1. hexagonal diamond Si, -0.75% (0001) biaxial strain: DFT (r2SCAN) mean atomic volume 19.9 Å³/atom; vs experimental value: unstrained Si (Fd-3m): volume = 20.02 Å³/atom (298 K, diffraction)
2. AgCu3Ni2Sn2 [Amm2, No. 38], -3% (010) biaxial strain: PET-MAD-S 1.6 (machine-learned potential) mean atomic volume 14.2 Å³/atom
3. GeBi2Ga2Se7 [P-3m1]: rVV10 mean atomic volume 25.9 Å³/atom
4. β-N4Si3, at 2 GPa: WC mean atomic volume 10.5 Å³/atom; vs experimental value: N4Si3 (P63/m) at ambient pressure: volume = 10.40 Å³/atom (295 K, diffraction)
5. CrLaO6Te [P-31c, No. 163], +0.75% uniaxial deformation along [11-20]: DFT (PBEsol) mean atomic volume 13.3 Å³/atom
6. HInO2 [Pmn21]: PET-OMat-S (machine-learned potential) mean atomic volume 10.4 Å³/atom; vs experimental value: volume = 9.80 Å³/atom (diffraction)
7. Cu6IrRh [P-6m2, No. 187]: DFT (PBEsol) mean atomic volume 12.2 Å³/atom
8. bcc Ta: DFT (PBEsol) mean atomic volume 17.7 Å³/atom; vs experimental value: volume = 18.01 Å³/atom (diffraction)